Simulation summary

| formula | space group | case | measured | method | result |
|---|---|---|---|---|---|
| Hf-Ga compound Hf5Ga3 | P4/mmm | - | Hf5Ga3 (P63/mcm): volume = 19.48 Å³/atom (diffraction) | N12 | volume 18.8 Å^3/atom |
| C2H4N2O2 | P21/c | at 1.5 GPa | - | DD-RSH-CAM | calculated smallest direct gap 6.937 eV |